Simulation summary

AuRuMn<sub>4</sub> [P4/mmm] / r2SCAN / ρ<sub>calc</sub>: 9.76 g/cm³ / energy above the convex hull of competing phases: 18 meV/atom / cohesive energy E<sub>c</sub>: 3.99 eV atom⁻¹ / electronic DOS g(E<sub>F</sub>): 0.66 per eV per atom
TiGe2O6 [Pmn21] / r2SCAN / E<sub>f</sub>: -2.31 eV atom⁻¹
RuNiLiO<sub>4</sub> [Imma] / r2SCAN+U / magnetization M: 0.14 μB per atom
KI<sub>7</sub>O<sub>18</sub> [P3] / r2SCAN+rVV10 / E<sub>f</sub>: -0.40 eV atom⁻¹
Mg5SeS4 [R-3m] / r2SCANh / calculated E<sub>gap</sub>: 3.25 eV
SmSbTe [I4/mmm] / r2SCAN / cell volume per atom: 29.5 Å^3/atom
SnK<sub>2</sub>Br<sub>6</sub> [P-4] / r2SCAN+rVV10 / ρ<sub>calc</sub>: 3.23 g/cm³ / cohesive energy E<sub>c</sub>: 2.79 eV atom⁻¹ [observed: SnK2Br6 (phase not stated): density = 3.783 g/cm³]
BaNiAc2O5 [Immm] / r2SCAN+U / ρ<sub>calc</sub>: 8.12 g/cm³ / energy above the convex hull of competing phases: 50 meV/atom
In<sub>4</sub>Au<sub>4</sub>Rb [I4/m] / r2SCAN+rVV10 / cell volume per atom: 24.8 Å^3/atom
Fe<sub>2</sub>(SO<sub>4</sub>)<sub>2</sub>(OH)·H<sub>2</sub>O [P1] / r2SCAN+U / cell volume per atom: 10.4 Å^3/atom
AlNaK<sub>2</sub>P<sub>2</sub> [Ibam] / r2SCAN / ρ<sub>calc</sub>: 2.09 g/cm³ / energy above the convex hull of competing phases: -62 meV/atom / cohesive energy E<sub>c</sub>: 2.90 eV atom⁻¹ [observed: AlNaK2P2 (phase not stated): density = 2.1 g/cm³ (orthorhombic, X-ray density)]
TiRhNa<sub>2</sub>O<sub>6</sub> [R3] / r2SCAN / ρ<sub>calc</sub>: 4.04 g/cm³ / energy above the convex hull of competing phases: 89 meV/atom / cohesive energy E<sub>c</sub>: 4.73 eV atom⁻¹
AlPt<sub>2</sub>Nd [R-3m] / PBE / ρ<sub>calc</sub>: 12.33 g/cm³ / energy above the convex hull of competing phases: -8 meV/atom / electronic DOS g(E<sub>F</sub>): 0.35 per eV per atom
CrFe<sub>3</sub>O<sub>6</sub> [Cm] / r2SCAN+U / E(lowest collinear) − E(noncollinear): 9.3 meV per magnetic atom / energy gain of noncollinear order at fixed geometry: 7.0 meV per magnetic atom / energy lowering from the most stable planar or collinear to a non-coplanar spin structure: 0.0 meV per magnetic atom / energy lowering from the trial's own spin structure to the most stable one found, whether collinear or non-collinear: 9.3 meV per magnetic atom / angle between the nearest non-collinear spins: 87 degrees / net moment per magnetic atom from an unconstrained noncollinear calculation: 0.38 μ_B
Cr<sub>2</sub>VB<sub>2</sub>C [Cmmm], without spin polarization / r2SCAN / cell volume per atom: 8.6 Å^3/atom
AlMn<sub>3</sub>Sc<sub>2</sub> [P6<sub>3</sub>/mmc] / r2SCAN / E<sub>f</sub>: -0.27 eV atom⁻¹
Fe3Sn [Pm-3m] / PBE / ρ<sub>calc</sub>: 8.58 g/cm³ / energy above the convex hull of competing phases: 100 meV/atom / cohesive energy E<sub>c</sub>: 4.38 eV atom⁻¹ / electronic DOS g(E<sub>F</sub>): 0.85 per eV per atom
SrH<sub>2</sub> [Fm-3m] / HSEsol / E<sub>f</sub>: -0.62 eV atom⁻¹ [observed: SrH2 (slightly distorted hcp, Pnma): formation enthalpy = -177.5 kJ/mol, or -0.6132 eV/atom (298 K)]
AlCuTe<sub>2</sub> [P-4m2] / r2SCAN+rVV10 / cell volume per atom: 27.0 Å^3/atom
Ni<sub>8</sub>Co<sub>8</sub>Ti<sub>6</sub>Si<sub>7</sub> [Fm-3m] / r2SCAN / cell volume per atom: 11.7 Å^3/atom
SrB<sub>3</sub>O<sub>5</sub>Cl [P-42<sub>1</sub>m] / HSE06 / calculated lowest direct bandgap: 6.49 eV
RuBe3 [Fm-3m] / r2SCAN / ρ<sub>calc</sub>: 5.66 g/cm³ / cohesive energy E<sub>c</sub>: 4.64 eV atom⁻¹ / electronic DOS g(E<sub>F</sub>): 0.26 per eV per atom
2H-MoTe<sub>2</sub> [P6<sub>3</sub>/mmc] / r2SCAN+D4 / E<sub>f</sub>: -0.28 eV atom⁻¹ [observed: MoTe2 (P21/m): formation enthalpy = -84 kJ/mol (powder, 298.15 K, quoted from O'Hare and Hope)]
hexagonal close-packed Ni / r2SCAN / magnetization M: 0.73 μB per atom [observed: Ni (fcc, Fm-3m): saturation moment per atom = 0.604 μB]